Relaxed structures from a DFT study of Ru on Sb's site in Sb2Se3 (Pnma)

They can include metastable forms and reference structures, such as a clean host or a free molecule. Learned potentials proposed many of the starting structures, and made any amorphous part.

A periodic cell (RuSb23Se36, charge +1, atomic moments summing to 1.6 μB), relaxed in r2SCAN+rVV10 with forces of up to 0.18 eV/Å left:
60
Lattice="0 0 -11.609 0 -11.9659 0 -12.0115 0 0" pbc="T T T"
Sb -4.144 -0.94 -11.29
Sb -4.235 -8.943 -11.2
Sb -4.293 -4.938 -11.179
Se -10.436 -9.047 -10.979
Se -10.479 -5.048 -10.98
Se -10.467 -1.061 -10.96
Se -6.766 -9.177 -10.412
Se -6.674 -0.738 -10.444
Se -6.686 -4.978 -10.134
Sb -11.651 -11.017 -9.617
Sb -11.646 -7.048 -9.645
Sb -11.677 -3.039 -9.629
Se -3.486 -10.947 -9.396
Se -3.575 -7.019 -9.384
Se -3.592 -2.919 -9.366
Se -9.502 -10.999 -8.032
Se -9.506 -7.008 -8.035
Se -9.525 -3.024 -8.038
Sb -5.659 -10.935 -7.804
Sb -5.739 -6.986 -7.761
Sb -5.746 -2.966 -7.777
Se -0.649 -8.99 -7.275
Se -0.658 -5.002 -7.271
Se -0.657 -1.014 -7.287
Se -4.468 -8.949 -6.475
Se -4.555 -4.969 -6.502
Se -4.522 -0.963 -6.428
Sb -10.28 -9.004 -6.232
Sb -10.282 -5.021 -6.24
Sb -10.288 -1.029 -6.241
Sb -1.734 -10.962 -5.353
Sb -1.75 -6.982 -5.353
Sb -1.751 -2.99 -5.348
Se -7.54 -10.946 -5.166
Se -7.567 -7.026 -5.081
Se -7.587 -2.928 -5.1
Se -11.374 -10.986 -4.293
Se -11.388 -6.992 -4.302
Se -11.389 -3.017 -4.298
Sb -6.291 -8.993 -3.792
Sb -6.407 -4.978 -3.756
Sb -6.355 -0.948 -3.839
Se -2.495 -8.98 -3.539
Se -2.539 -4.99 -3.549
Se -2.505 -0.991 -3.535
Se -8.57 -4.949 -2.233
Se -8.341 -9.23 -2.058
Sb -0.325 -8.952 -1.983
Sb -0.379 -4.979 -1.973
Sb -0.339 -0.984 -1.971
Se -8.38 -0.711 -2.005
Se -5.302 -10.978 -1.53
Se -5.359 -6.942 -1.513
Se -5.346 -2.985 -1.514
Se -1.505 -10.935 -0.615
Se -1.546 -6.981 -0.605
Se -1.547 -2.966 -0.613
Ru -7.405 -10.964 -0.483
Sb -7.752 -7.014 -0.462
Sb -7.718 -2.922 -0.424

A periodic cell (RuSb23Se36, charge +3, atomic moments summing to 1.7 μB), relaxed in r2SCAN+rVV10 with forces of up to 0.10 eV/Å left:
60
Lattice="0 0 -11.609 0 -11.9659 0 -12.0115 0 0" pbc="T T T"
Sb -4.189 -8.93 -11.167
Sb -4.304 -4.977 -11.205
Sb -4.175 -1.018 -11.142
Se -10.418 -9.007 -10.972
Se -10.458 -5.01 -10.976
Se -10.439 -1.023 -10.967
Se -6.737 -9.197 -10.465
Se -6.725 -0.748 -10.444
Se -6.701 -4.995 -10.157
Sb -11.651 -10.979 -9.659
Sb -11.639 -7.005 -9.654
Sb -11.662 -2.992 -9.652
Se -3.574 -7.048 -9.366
Se -3.492 -10.96 -9.348
Se -3.599 -2.934 -9.333
Se -9.522 -10.972 -8.034
Se -9.511 -6.988 -8.031
Se -9.533 -2.997 -8.025
Sb -5.7 -10.94 -7.809
Sb -5.765 -6.983 -7.739
Sb -5.804 -2.979 -7.743
Se -0.689 -8.972 -7.276
Se -0.679 -4.99 -7.27
Se -0.691 -0.998 -7.283
Se -4.538 -4.967 -6.535
Se -4.513 -8.964 -6.422
Se -4.555 -0.963 -6.427
Sb -10.316 -8.989 -6.245
Sb -10.306 -5.002 -6.233
Sb -10.323 -1.006 -6.241
Sb -1.732 -10.965 -5.32
Sb -1.738 -6.977 -5.331
Sb -1.737 -2.987 -5.336
Se -7.575 -10.973 -5.194
Se -7.535 -7.03 -5.097
Se -7.559 -2.96 -5.13
Se -11.376 -10.966 -4.256
Se -11.381 -3.008 -4.274
Se -11.393 -6.971 -4.247
Sb -6.301 -9.025 -3.884
Sb -6.317 -0.963 -3.923
Sb -6.359 -4.98 -3.729
Se -2.509 -8.972 -3.514
Se -2.561 -4.979 -3.525
Se -2.518 -0.998 -3.516
Se -8.552 -4.964 -2.257
Se -8.319 -9.256 -2.061
Sb -0.343 -8.968 -1.964
Sb -0.406 -4.983 -1.958
Sb -0.351 -0.995 -1.954
Se -8.317 -0.719 -2.036
Se -5.23 -10.982 -1.638
Se -5.315 -6.952 -1.527
Se -5.318 -3.009 -1.519
Ru -7.285 -10.967 -0.584
Se -1.53 -10.952 -0.601
Se -1.561 -6.982 -0.586
Se -1.588 -2.942 -0.583
Sb -7.713 -7.011 -0.476
Sb -7.702 -2.945 -0.462

A periodic cell (RuSb23Se36, charge -3), relaxed in r2SCAN+rVV10 with forces of up to 0.30 eV/Å left:
60
Lattice="0 0 -11.609 0 -11.9659 0 -12.0115 0 0" pbc="T T T"
Sb -4.302 -9.222 -11.402
Se -9.923 -0.181 -11.396
Sb -4.24 -1.12 -11.306
Sb -4.304 -5.181 -11.103
Se -10.51 -8.707 -10.904
Se -10.479 -4.778 -10.873
Se -6.843 -9.44 -10.482
Se -6.722 -1.002 -10.431
Se -6.687 -5.18 -10.043
Sb -11.497 -10.91 -9.783
Sb -11.946 -2.866 -9.781
Sb -11.754 -6.76 -9.641
Se -3.518 -11.109 -9.472
Se -3.619 -7.26 -9.402
Se -3.599 -3.112 -9.371
Se -9.494 -10.822 -7.965
Se -9.58 -6.827 -7.98
Se -9.646 -2.842 -8.015
Sb -5.647 -11.12 -7.817
Sb -5.727 -7.162 -7.792
Sb -5.769 -3.153 -7.825
Se -0.706 -8.803 -7.202
Se -0.685 -4.823 -7.172
Se -0.709 -0.8 -7.129
Se -4.459 -9.132 -6.47
Se -4.587 -5.144 -6.491
Se -4.444 -1.141 -6.539
Sb -10.315 -8.807 -6.198
Sb -10.281 -4.79 -6.203
Sb -10.274 -0.899 -6.244
Sb -1.745 -6.739 -5.368
Sb -1.76 -10.767 -5.257
Sb -1.746 -2.737 -5.268
Se -7.45 -11.205 -5.137
Se -7.6 -7.276 -5.086
Se -7.536 -3.106 -5.131
Se -11.431 -6.853 -4.191
Se -11.364 -2.838 -4.232
Se -11.401 -10.777 -4.147
Sb -6.496 -5.185 -3.751
Sb -6.2 -1.2 -3.804
Sb -6.359 -9.212 -3.7
Se -2.53 -4.805 -3.459
Se -2.555 -8.789 -3.448
Se -2.441 -0.831 -3.434
Se -8.657 -5.14 -2.277
Se -8.31 -1.042 -2.18
Se -8.456 -9.466 -2.031
Sb -0.361 -8.777 -1.998
Sb -0.346 -4.833 -1.938
Sb -0.131 -0.725 -1.947
Se -5.379 -11.162 -1.503
Se -5.445 -7.125 -1.509
Se -5.375 -3.252 -1.527
Se -1.474 -10.843 -0.589
Ru -7.605 -11.249 -0.489
Se -1.542 -6.77 -0.538
Sb -7.777 -3.125 -0.494
Se -1.441 -2.808 -0.531
Sb -7.834 -7.335 -0.409

A periodic cell (RuSb23Se36, charge -2, atomic moments summing to 0.5 μB), relaxed in r2SCAN+rVV10 with forces of up to 0.14 eV/Å left:
60
Lattice="0 0 -11.609 0 -11.9659 0 -12.0115 0 0" pbc="T T T"
Sb -4.308 -9.257 -11.403
Sb -4.261 -1.164 -11.308
Se -10.004 -0.235 -11.28
Sb -4.344 -5.221 -11.11
Se -10.513 -8.67 -10.915
Se -10.475 -4.858 -10.888
Se -6.838 -9.461 -10.465
Se -6.723 -1.058 -10.395
Se -6.705 -5.204 -10.036
Sb -11.527 -10.792 -9.742
Sb -11.669 -2.848 -9.679
Sb -11.773 -6.771 -9.588
Se -3.529 -11.14 -9.479
Se -3.613 -7.282 -9.413
Se -3.554 -3.157 -9.397
Se -9.492 -10.756 -7.962
Se -9.583 -6.798 -7.993
Se -9.525 -2.807 -8.009
Sb -5.638 -11.142 -7.813
Sb -5.707 -7.177 -7.794
Sb -5.699 -3.167 -7.816
Se -0.711 -8.784 -7.197
Se -0.683 -4.776 -7.204
Se -0.686 -0.793 -7.193
Se -4.466 -9.154 -6.462
Se -4.566 -5.172 -6.473
Se -4.431 -1.156 -6.52
Sb -10.305 -8.757 -6.193
Sb -10.292 -4.768 -6.192
Sb -10.281 -0.808 -6.223
Sb -1.755 -6.734 -5.362
Sb -1.746 -10.753 -5.297
Sb -1.749 -2.712 -5.274
Se -7.531 -3.143 -5.157
Se -7.48 -11.227 -5.146
Se -7.612 -7.284 -5.088
Se -11.359 -2.81 -4.251
Se -11.372 -10.767 -4.218
Se -11.416 -6.786 -4.243
Sb -6.27 -1.226 -3.787
Sb -6.397 -9.238 -3.698
Sb -6.502 -5.212 -3.747
Se -2.539 -8.77 -3.494
Se -2.537 -4.768 -3.485
Se -2.462 -0.802 -3.457
Se -8.667 -5.159 -2.286
Se -8.367 -1.077 -2.148
Se -8.475 -9.493 -2.013
Sb -0.362 -8.735 -1.992
Sb -0.351 -4.775 -1.965
Sb -0.175 -0.726 -1.952
Se -5.428 -11.196 -1.487
Se -5.458 -7.169 -1.519
Se -5.399 -3.265 -1.522
Se -1.479 -10.78 -0.608
Se -1.549 -6.749 -0.579
Se -1.396 -2.747 -0.556
Sb -7.793 -3.171 -0.49
Ru -7.656 -11.293 -0.437
Sb -7.828 -7.362 -0.407

A periodic cell (RuSb23Se36, atomic moments summing to 0.9 μB), relaxed in r2SCAN+rVV10 with forces of up to 0.18 eV/Å left:
60
Lattice="0 0 -11.609 0 -11.9659 0 -12.0115 0 0" pbc="T T T"
Sb -4.183 -9.011 -11.349
Sb -4.182 -0.939 -11.333
Sb -4.289 -4.972 -11.15
Se -10.458 -9.027 -10.968
Se -10.496 -5.033 -10.966
Se -10.48 -1.049 -10.956
Se -6.706 -9.185 -10.439
Se -6.698 -0.744 -10.422
Se -6.676 -4.998 -10.106
Sb -11.656 -11.006 -9.596
Sb -11.68 -7.034 -9.638
Sb -11.7 -3.023 -9.624
Se -3.477 -10.949 -9.445
Se -3.562 -7.037 -9.4
Se -3.584 -2.937 -9.39
Se -9.496 -10.984 -8.037
Se -9.521 -6.999 -8.048
Se -9.532 -3.011 -8.048
Sb -5.617 -10.943 -7.822
Sb -5.682 -6.993 -7.812
Sb -5.71 -2.956 -7.778
Se -0.647 -8.982 -7.274
Se -0.662 -4.994 -7.278
Se -0.649 -0.995 -7.282
Se -4.461 -8.961 -6.459
Se -4.57 -4.965 -6.475
Se -4.461 -0.956 -6.485
Sb -10.27 -8.991 -6.237
Sb -10.281 -5.008 -6.249
Sb -10.274 -1.023 -6.235
Sb -1.731 -10.953 -5.346
Sb -1.756 -6.965 -5.347
Sb -1.753 -2.977 -5.346
Se -7.529 -10.988 -5.153
Se -7.606 -7.055 -5.069
Se -7.6 -2.926 -5.094
Se -11.365 -10.974 -4.289
Se -11.384 -6.98 -4.313
Se -11.376 -3 -4.322
Sb -6.346 -9.021 -3.765
Sb -6.46 -4.995 -3.762
Sb -6.346 -0.979 -3.77
Se -2.486 -8.965 -3.533
Se -2.518 -4.972 -3.543
Se -2.488 -0.985 -3.533
Se -8.593 -4.953 -2.211
Se -8.391 -9.249 -2.023
Sb -0.306 -8.935 -1.984
Sb -0.342 -4.958 -1.96
Sb -0.312 -0.975 -1.969
Se -8.385 -0.729 -2.001
Se -5.342 -10.968 -1.475
Se -5.373 -6.95 -1.535
Se -5.363 -3.008 -1.51
Se -1.489 -10.928 -0.632
Se -1.533 -6.946 -0.627
Se -1.543 -2.953 -0.622
Ru -7.48 -10.958 -0.411
Sb -7.738 -7.051 -0.435
Sb -7.732 -2.912 -0.423

A periodic cell (RuSb23Se36, charge +2, atomic moments summing to 2.4 μB), relaxed in r2SCAN+rVV10:
60
Lattice="0 0 -11.609 0 -11.9659 0 -12.0115 0 0" pbc="T T T"
Sb -4.166 -8.907 -11.193
Sb -4.301 -4.943 -11.219
Sb -4.189 -0.982 -11.157
Se -10.423 -9.046 -10.978
Se -10.484 -5.054 -10.992
Se -10.461 -1.071 -10.972
Se -6.716 -9.172 -10.456
Se -6.735 -0.724 -10.432
Se -6.688 -4.978 -10.143
Sb -11.643 -11.019 -9.639
Sb -11.635 -7.052 -9.641
Sb -11.67 -3.041 -9.638
Se -3.492 -10.94 -9.357
Se -3.555 -7.02 -9.371
Se -3.602 -2.905 -9.342
Se -9.507 -11.004 -8.023
Se -9.503 -7.012 -8.025
Se -9.532 -3.034 -8.028
Sb -5.695 -10.925 -7.791
Sb -5.739 -6.972 -7.773
Sb -5.796 -2.958 -7.744
Se -0.662 -8.992 -7.272
Se -0.664 -5.011 -7.26
Se -0.669 -1.021 -7.28
Se -4.539 -4.952 -6.538
Se -4.498 -8.948 -6.427
Se -4.54 -0.953 -6.428
Sb -10.297 -9.018 -6.237
Sb -10.295 -5.029 -6.231
Sb -10.304 -1.039 -6.238
Sb -1.754 -2.996 -5.352
Sb -1.738 -10.976 -5.346
Sb -1.752 -6.993 -5.345
Se -7.56 -10.957 -5.18
Se -7.549 -7.009 -5.089
Se -7.567 -2.938 -5.109
Se -11.381 -10.991 -4.283
Se -11.404 -6.99 -4.271
Se -11.398 -3.026 -4.287
Sb -6.31 -8.995 -3.875
Sb -6.313 -0.956 -3.89
Sb -6.376 -4.968 -3.723
Se -2.574 -4.994 -3.552
Se -2.507 -8.993 -3.531
Se -2.517 -0.997 -3.535
Se -8.559 -4.951 -2.241
Se -8.326 -9.231 -2.053
Sb -0.343 -8.97 -1.98
Sb -0.428 -4.978 -1.98
Sb -0.355 -0.992 -1.969
Se -8.327 -0.702 -2.033
Se -5.239 -10.95 -1.605
Se -5.323 -6.931 -1.516
Se -5.337 -2.986 -1.503
Se -1.506 -10.95 -0.593
Ru -7.305 -10.935 -0.562
Se -1.552 -6.993 -0.59
Se -1.581 -2.942 -0.592
Sb -7.718 -6.991 -0.449
Sb -7.73 -2.913 -0.445

A periodic cell (RuSb23Se36, charge +3), relaxed in r2SCAN+rVV10 with forces of up to 0.13 eV/Å left:
60
Lattice="0 0 -11.609 0 -11.9659 0 -12.0115 0 0" pbc="T T T"
Se -10.128 -9.977 -11.157
Sb -4.37 -8.087 -11.22
Sb -4.391 -0.046 -11.218
Se -10.38 -5.91 -11.052
Sb -4.394 -4.064 -11.136
Se -10.458 -2.006 -11.056
Se -6.901 -11.814 -10.272
Se -6.925 -8.245 -10.297
Se -6.818 -4.118 -10.015
Sb -11.318 -11.899 -9.626
Sb -11.244 -7.996 -9.634
Sb -11.497 -3.966 -9.516
Se -3.575 -10.045 -9.389
Se -3.617 -6.171 -9.378
Se -3.688 -1.995 -9.361
Se -9.285 -11.921 -7.942
Se -9.244 -7.872 -7.931
Se -9.38 -3.892 -7.921
Sb -5.709 -10.003 -7.775
Sb -5.774 -6.066 -7.795
Sb -5.827 -2.007 -7.724
Se -0.631 -9.881 -7.462
Se -0.653 -5.938 -7.469
Se -0.66 -1.894 -7.499
Se -4.609 -8.031 -6.363
Se -4.682 -4.036 -6.444
Se -4.633 -0.026 -6.368
Sb -10.324 -9.901 -6.193
Sb -10.337 -5.929 -6.177
Sb -10.345 -1.907 -6.217
Sb -1.646 -3.917 -5.564
Sb -1.637 -11.87 -5.527
Sb -1.634 -7.92 -5.539
Se -7.568 -10.08 -4.971
Se -7.574 -6.145 -4.997
Se -7.601 -2.062 -4.985
Se -11.298 -11.849 -4.267
Se -11.271 -7.901 -4.284
Se -11.32 -3.923 -4.309
Se -2.612 -9.892 -3.754
Se -2.608 -5.914 -3.792
Se -2.595 -1.892 -3.789
Sb -6.429 -4.128 -3.672
Sb -6.366 -8.146 -3.569
Sb -6.386 -0.101 -3.569
Sb -0.511 -9.854 -2.159
Sb -0.563 -5.865 -2.132
Se -8.582 -4.078 -2.079
Sb -0.523 -1.87 -2.147
Se -8.461 -11.854 -1.853
Se -8.453 -8.256 -1.877
Se -5.212 -6.027 -1.522
Se -5.234 -2.09 -1.501
Se -5.5 -10.04 -1.417
Se -1.525 -11.838 -0.66
Se -1.562 -3.86 -0.663
Se -1.577 -7.884 -0.635
Sb -7.638 -6.058 -0.378
Ru -7.672 -10.011 -0.256
Sb -7.657 -2.03 -0.336

A periodic cell (RuSb23Se36, charge +2, net moment 3 μB), relaxed in HSE06:
60
Lattice="0 0 -11.609 0 -11.9659 0 -12.0115 0 0" pbc="T T T"
Sb -4.319 -4.938 -11.266
Sb -4.186 -8.901 -11.184
Sb -4.205 -0.983 -11.146
Se -10.436 -9.034 -10.96
Se -10.482 -5.053 -10.979
Se -10.468 -1.075 -10.954
Se -6.703 -9.174 -10.46
Se -6.72 -0.723 -10.439
Se -6.662 -4.982 -10.163
Sb -11.61 -11.02 -9.629
Sb -11.603 -7.043 -9.623
Sb -11.629 -3.051 -9.621
Se -3.522 -10.94 -9.377
Se -3.582 -7.021 -9.404
Se -3.628 -2.906 -9.374
Se -9.525 -11.006 -7.993
Se -9.515 -7.011 -7.997
Se -9.535 -3.034 -8
Sb -5.664 -10.925 -7.782
Sb -5.71 -6.967 -7.79
Sb -5.76 -2.962 -7.756
Se -0.652 -8.988 -7.262
Se -0.653 -5.009 -7.252
Se -0.656 -1.022 -7.268
Se -4.539 -4.955 -6.553
Se -4.512 -8.943 -6.438
Se -4.555 -0.961 -6.435
Sb -10.315 -9.019 -6.233
Sb -10.313 -5.029 -6.228
Sb -10.319 -1.044 -6.232
Sb -1.721 -10.971 -5.352
Sb -1.731 -6.99 -5.352
Sb -1.732 -2.991 -5.355
Se -7.567 -10.96 -5.168
Se -7.543 -7.006 -5.079
Se -7.558 -2.945 -5.098
Se -11.391 -10.992 -4.299
Se -11.412 -6.989 -4.285
Se -11.408 -3.028 -4.297
Sb -6.351 -8.997 -3.868
Sb -6.355 -0.958 -3.881
Sb -6.395 -4.971 -3.717
Se -2.498 -8.989 -3.562
Se -2.563 -4.992 -3.579
Se -2.505 -0.995 -3.566
Se -8.533 -4.952 -2.213
Se -8.295 -9.228 -2.021
Sb -0.38 -8.965 -1.994
Sb -0.464 -4.976 -1.996
Sb -0.392 -0.99 -1.982
Se -8.293 -0.707 -2.005
Se -5.256 -10.95 -1.602
Se -5.341 -6.938 -1.501
Se -5.353 -2.981 -1.491
Se -1.5 -10.95 -0.61
Ru -7.28 -10.936 -0.551
Se -1.546 -6.993 -0.605
Se -1.567 -2.947 -0.603
Sb -7.704 -6.987 -0.437
Sb -7.718 -2.92 -0.438

A periodic cell (RuSb23Se36, charge +1, net moment 2 μB), relaxed in HSE06:
60
Lattice="0 0 -11.609 0 -11.9659 0 -12.0115 0 0" pbc="T T T"
Sb -4.162 -0.93 -11.306
Sb -4.263 -8.934 -11.2
Sb -4.313 -4.925 -11.204
Se -10.448 -9.039 -10.96
Se -10.483 -5.047 -10.964
Se -10.476 -1.065 -10.944
Se -6.646 -0.737 -10.455
Se -6.757 -9.179 -10.412
Se -6.669 -4.974 -10.148
Sb -11.618 -11.02 -9.607
Sb -11.614 -7.043 -9.627
Sb -11.641 -3.046 -9.611
Se -3.516 -10.942 -9.425
Se -3.601 -7.016 -9.417
Se -3.613 -2.918 -9.399
Se -9.518 -11.001 -8.001
Se -9.519 -7.01 -8.006
Se -9.535 -3.028 -8.01
Sb -5.628 -10.938 -7.799
Sb -5.703 -6.976 -7.773
Sb -5.704 -2.97 -7.793
Se -0.638 -8.991 -7.263
Se -0.645 -5.003 -7.262
Se -0.645 -1.016 -7.273
Se -4.475 -8.947 -6.485
Se -4.555 -4.968 -6.51
Se -4.526 -0.967 -6.442
Sb -10.297 -9.008 -6.226
Sb -10.3 -5.025 -6.234
Sb -10.303 -1.036 -6.235
Sb -1.717 -10.962 -5.358
Sb -1.729 -6.981 -5.359
Sb -1.731 -2.988 -5.352
Se -7.535 -10.947 -5.152
Se -7.561 -7.018 -5.077
Se -7.586 -2.932 -5.085
Se -11.384 -10.989 -4.307
Se -11.397 -6.994 -4.313
Se -11.397 -3.02 -4.309
Sb -6.329 -8.987 -3.786
Sb -6.395 -0.952 -3.827
Sb -6.438 -4.978 -3.746
Se -2.485 -8.98 -3.57
Se -2.524 -4.992 -3.575
Se -2.491 -0.994 -3.565
Se -8.548 -4.949 -2.199
Se -8.315 -9.221 -2.036
Sb -0.365 -8.956 -1.997
Sb -0.413 -4.98 -1.988
Sb -0.373 -0.987 -1.987
Se -8.354 -0.711 -1.979
Se -5.307 -10.979 -1.528
Se -5.38 -6.942 -1.5
Se -5.361 -2.978 -1.5
Se -1.497 -10.945 -0.631
Se -1.539 -6.985 -0.621
Se -1.537 -2.972 -0.627
Ru -7.389 -10.962 -0.473
Sb -7.741 -7.012 -0.455
Sb -7.703 -2.924 -0.413

A periodic cell (RuSb23Se36, net moment 1 μB), relaxed in HSE06:
60
Lattice="0 0 -11.609 0 -11.9659 0 -12.0115 0 0" pbc="T T T"
Sb -4.214 -9.018 -11.363
Sb -4.216 -0.924 -11.35
Sb -4.302 -4.966 -11.152
Se -10.466 -9.022 -10.946
Se -10.497 -5.032 -10.948
Se -10.487 -1.047 -10.937
Se -6.677 -9.186 -10.44
Se -6.671 -0.746 -10.427
Se -6.662 -4.997 -10.123
Sb -11.628 -11.007 -9.586
Sb -11.642 -7.029 -9.618
Sb -11.658 -3.03 -9.607
Se -3.502 -10.947 -9.474
Se -3.575 -7.025 -9.428
Se -3.6 -2.94 -9.416
Se -9.515 -10.987 -8.006
Se -9.532 -7 -8.016
Se -9.541 -3.015 -8.016
Sb -5.585 -10.94 -7.821
Sb -5.641 -6.972 -7.825
Sb -5.669 -2.965 -7.794
Se -0.634 -8.98 -7.26
Se -0.64 -4.994 -7.266
Se -0.635 -0.998 -7.268
Se -4.464 -8.954 -6.473
Se -4.574 -4.96 -6.471
Se -4.466 -0.963 -6.492
Sb -10.286 -8.995 -6.229
Sb -10.292 -5.011 -6.236
Sb -10.289 -1.03 -6.226
Sb -1.717 -10.951 -5.357
Sb -1.735 -6.964 -5.355
Sb -1.734 -2.976 -5.353
Se -7.519 -10.987 -5.146
Se -7.6 -7.047 -5.065
Se -7.6 -2.935 -5.083
Se -11.38 -10.976 -4.306
Se -11.393 -6.983 -4.324
Se -11.386 -3.001 -4.332
Sb -6.386 -9.015 -3.757
Sb -6.492 -4.998 -3.75
Sb -6.387 -0.986 -3.762
Se -2.475 -8.965 -3.563
Se -2.499 -4.974 -3.571
Se -2.477 -0.988 -3.564
Se -8.574 -4.957 -2.176
Se -8.374 -9.242 -2.008
Sb -0.345 -8.937 -1.999
Sb -0.377 -4.958 -1.977
Sb -0.351 -0.977 -1.987
Se -8.369 -0.736 -1.991
Se -5.33 -10.963 -1.476
Se -5.4 -6.957 -1.517
Se -5.389 -2.998 -1.493
Se -1.487 -10.934 -0.648
Se -1.523 -6.948 -0.643
Se -1.532 -2.958 -0.639
Ru -7.468 -10.959 -0.406
Sb -7.735 -7.057 -0.425
Sb -7.732 -2.912 -0.419

A periodic cell (RuSb23Se36, charge -1), relaxed in HSE06:
60
Lattice="0 0 -11.609 0 -11.9659 0 -12.0115 0 0" pbc="T T T"
Sb -4.229 -9.023 -11.398
Sb -4.228 -0.925 -11.373
Sb -4.301 -4.966 -11.133
Se -10.472 -9.012 -10.938
Se -10.502 -5.024 -10.932
Se -10.493 -1.045 -10.929
Se -6.668 -9.185 -10.44
Se -6.659 -0.769 -10.424
Se -6.62 -4.993 -10.052
Sb -11.634 -11.003 -9.585
Sb -11.66 -7.021 -9.617
Sb -11.675 -3.029 -9.604
Se -3.484 -10.951 -9.503
Se -3.541 -7.049 -9.437
Se -3.562 -2.921 -9.419
Se -9.517 -10.981 -8.007
Se -9.542 -6.996 -8.023
Se -9.549 -3.009 -8.02
Sb -5.556 -10.946 -7.859
Sb -5.605 -6.972 -7.844
Sb -5.634 -2.97 -7.814
Se -0.635 -8.978 -7.256
Se -0.639 -4.989 -7.265
Se -0.633 -0.99 -7.263
Se -4.45 -8.963 -6.476
Se -4.558 -4.964 -6.467
Se -4.455 -0.96 -6.491
Sb -10.279 -8.986 -6.228
Sb -10.289 -5.006 -6.232
Sb -10.28 -1.026 -6.224
Sb -1.722 -10.948 -5.362
Sb -1.743 -6.966 -5.358
Sb -1.741 -2.968 -5.357
Se -7.534 -10.993 -5.129
Se -7.606 -7.067 -5.094
Se -7.601 -2.927 -5.109
Se -11.378 -10.97 -4.31
Se -11.392 -6.976 -4.333
Se -11.384 -3 -4.342
Sb -6.418 -9.015 -3.74
Sb -6.557 -5.002 -3.736
Sb -6.418 -0.994 -3.74
Se -2.466 -8.96 -3.562
Se -2.486 -4.969 -3.57
Se -2.466 -0.986 -3.563
Se -8.622 -4.961 -2.193
Se -8.382 -9.22 -1.981
Sb -0.326 -8.931 -2.005
Sb -0.355 -4.954 -1.982
Sb -0.333 -0.974 -1.992
Se -8.38 -0.765 -1.97
Se -5.354 -10.969 -1.467
Se -5.416 -6.938 -1.499
Se -5.409 -3.026 -1.48
Se -1.472 -10.93 -0.662
Se -1.515 -6.942 -0.658
Se -1.524 -2.956 -0.653
Ru -7.482 -10.97 -0.401
Sb -7.748 -7.109 -0.398
Sb -7.749 -2.881 -0.398

A periodic cell (RuSb23Se36, charge -2, net moment 1 μB), relaxed in HSE06:
60
Lattice="0 0 -11.609 0 -11.9659 0 -12.0115 0 0" pbc="T T T"
Sb -4.353 -9.276 -11.425
Sb -4.292 -1.14 -11.335
Se -9.982 -0.207 -11.281
Sb -4.348 -5.21 -11.102
Se -10.508 -8.671 -10.902
Se -10.477 -4.882 -10.874
Se -6.817 -9.465 -10.472
Se -6.707 -1.044 -10.405
Se -6.68 -5.2 -10.042
Sb -11.47 -10.785 -9.738
Sb -11.625 -2.873 -9.675
Sb -11.736 -6.781 -9.573
Se -3.556 -11.131 -9.505
Se -3.619 -7.262 -9.434
Se -3.575 -3.143 -9.423
Se -9.608 -6.811 -7.957
Se -9.554 -2.838 -7.968
Se -9.504 -10.771 -7.932
Sb -5.609 -11.137 -7.831
Sb -5.663 -7.154 -7.819
Sb -5.669 -3.159 -7.847
Se -0.696 -8.789 -7.182
Se -0.677 -4.788 -7.182
Se -0.674 -0.802 -7.19
Se -4.474 -9.15 -6.481
Se -4.576 -5.151 -6.484
Se -4.441 -1.145 -6.533
Sb -10.325 -8.772 -6.185
Sb -10.319 -4.781 -6.17
Sb -10.3 -0.824 -6.223
Sb -1.732 -6.729 -5.367
Sb -1.731 -10.755 -5.303
Sb -1.73 -2.704 -5.278
Se -7.478 -11.217 -5.125
Se -7.604 -7.272 -5.074
Se -7.538 -3.134 -5.148
Se -11.374 -2.816 -4.26
Se -11.392 -10.785 -4.236
Se -11.427 -6.803 -4.247
Sb -6.321 -1.223 -3.777
Sb -6.432 -9.232 -3.684
Sb -6.544 -5.2 -3.741
Se -2.526 -8.784 -3.519
Se -2.511 -4.772 -3.511
Se -2.441 -0.803 -3.471
Se -8.653 -5.14 -2.251
Se -8.361 -1.065 -2.119
Se -8.458 -9.49 -1.996
Sb -0.403 -8.75 -1.997
Sb -0.379 -4.787 -1.975
Sb -0.222 -0.73 -1.956
Se -5.425 -11.184 -1.476
Se -5.467 -7.157 -1.509
Se -5.413 -3.25 -1.509
Se -1.482 -10.789 -0.608
Se -1.538 -6.761 -0.596
Se -1.386 -2.759 -0.57
Sb -7.778 -3.146 -0.491
Ru -7.637 -11.292 -0.441
Sb -7.796 -7.391 -0.403
